First-principles data

| crystal | space group | experiment | method | result |
|---|---|---|---|---|
| RhBe2 | I4/mmm | - | DFT-r2SCAN | magnetization M 0.00 μ_B/atom |
| IrNi2Zr | No. 123 | - | DFT-r2SCAN | heat of formation -0.56 eV per atom |
| NbNaTeS | No. 11 | - | DFT-r2SCAN | ρ 5.10 g/cm³; energy relative to competing phases 107 meV/atom; cohesive energy 4.18 eV per atom; total DOS at the Fermi energy 0.11 per eV per atom |
| delafossite silver cobaltite | No. 166 | - | r2SCAN+U | ρ 7.57 g/cm³; energy relative to competing phases -85 meV/atom |
| Zr3Ge | No. 223 | Zr3Ge (tP32 (Ti3P), P42/n): superconducting temperature = 0.4 K | anisotropic Eliashberg theory in PBEsol | superconducting transition temperature from anisotropic Eliashberg theory 12.1 K |
| Al16Co7Li6 | No. 225 | - | DFT-r2SCAN | integrated solar absorptance A_sol of an optically flat surface 46 %; plasmonic FOM (−Re ε/Im ε) at 633 nm 0.00; R(633 nm) 40 %; visible light transmittance of a film 10 nm thick 40 %; difference in reflectivity between polarization directions at a wavelength of 633 nm 0 points; median-to-maximum ratio of the plasma frequencies along the three principal axes 1 |
| NiLa4N4 | No. 139 | - | DFT-PBEsol | heat of formation -1.27 eV per atom |
| Ca7Mg5Te4O24 | R3 | - | DFT-HSE06 | calculated Eg 5.02 eV |
| Cs3Rb2ThP3 | C2/m | - | r2SCAN+rVV10 | magnetization M 0.00 μ_B/atom |
| cadmium orthogermanate | No. 139 | Cd2GeO4 (amorphous): electron mass = 0.33 m_e | DFT-r2SCAN | CBM effective mass 0.20 m0 |
| KNaSO4 | Cmcm | KNaSO4 (P3m1): volume = 13.96 Å³/atom (diffraction) | DFT-r2SCAN | volume per atom 14.2 Å3/atom |
| BaN2 | Immm | - | DFT-r2SCAN | magnetization M 0.00 μ_B/atom |
| CoPdTe4 | C2/m | - | r2SCAN+rVV10 | magnetization M 0.00 μ_B/atom |
| GaGe2Te | No. 164 | - | DFT-HSE06 | calculated Eg^dir 0.91 eV |
| Sn3Sr5 | No. 140 | - | DFT-r2SCAN | ρ 4.33 g/cm³; energy relative to competing phases 4 meV/atom; cohesive energy 3.10 eV per atom; total DOS at the Fermi energy 0.17 per eV per atom |
| Rh6BeAs4 | P-6m2 | - | DFT-r2SCAN | magnetization M 0.00 μ_B/atom |
| Bi7Ni2I4 | C2/m | - | r2SCAN+rVV10 | current spin polarization (I_maj − I_min)/(I_maj + I_min) 0.0 %; r.m.s. velocity on the Fermi surface 5.59 10⁵ m/s; smallest principal value of the plasma frequency tensor 0.35 eV; ρλ product 58.8 10⁻¹⁶ Ω m²; ρ0λ along the optimal transport axis 22.1 10⁻¹⁶ Ω m²; ħω_p (largest principal component) 3.66 eV |
| GeSi | No. 187 | - | DFT-r2SCAN | CBM effective mass 0.38 m0 |
| CdBi2PbO6 | No. 146 | - | DFT-HSE06 | calculated Eg 2.73 eV |
| BaAgTeF | No. 129 | - | DFT-r2SCAN | ρ 6.49 g/cm³; energy relative to competing phases -46 meV/atom; cohesive energy 4.21 eV per atom |
| AuSiP | No. 160 | - | DFT-HSE06 | magnetization M 0.00 μ_B/atom |
| matlockite-type barium bromide fluoride | No. 129 | - | r2SCAN+rVV10 | pressure derivative of the average refractive index (dn/dP) 10.64 10⁻³ per GPa; maximum stress-optic constant C 9.62 per TPa; highest AO figure of merit for longitudinal acoustic waves 8.32 10⁻¹⁵ s³/kg; largest Brillouin scattering figure of merit n⁷p²/ρv 122 10⁻⁹ m² s/kg |
| 2H-tungsten sulfide selenide | No. 186 | WSeS (alloy, P63/mmc): optical gap = 1.77 eV (1 layer, micro-photoluminescence peak) | DFT-HSE06 | calculated Eg^dir 2.10 eV |
| Y2C2HCl | No. 8 | - | isotropic Eliashberg theory in r2SCAN | superconducting Tc within the isotropic approximation to Eliashberg theory 9.4 K |
| MnLiCsS2 | No. 119 | - | DFT-r2SCAN | CBM effective mass 1.92 m0 |
| GaAlN2 | P3m1 | - | DFT-r2SCAN | calculated Eg 3.09 eV |
| AlNaSiS4 | No. 82 | - | DFT-r2SCAN | ρ 2.02 g/cm³; energy relative to competing phases 74 meV/atom |
| Sr2TeO3Br2 | No. 1 | - | DFT-r2SCAN | heat of formation -2.14 eV per atom |
| TiGeTe | P4/nmm | - | r2SCAN+rVV10 | ρ 6.55 g/cm³; energy relative to competing phases 0 meV/atom; cohesive energy 4.46 eV per atom; total DOS at the Fermi energy 0.28 per eV per atom |
| Ag2BaS2 | No. 166 | - | DD-RSH-CAM with spin-orbit coupling | calculated Eg 2.14 eV |
| cadmium selenocyanate | No. 14 | - | r2SCAN, of the electrons alone, at long wavelengths | refractive index 1.939; birefringence magnitude 0.289 |
| Sn(SeO3)2 | P-3 | - | DFT-r2SCAN | magnetization M 0.00 μ_B/atom |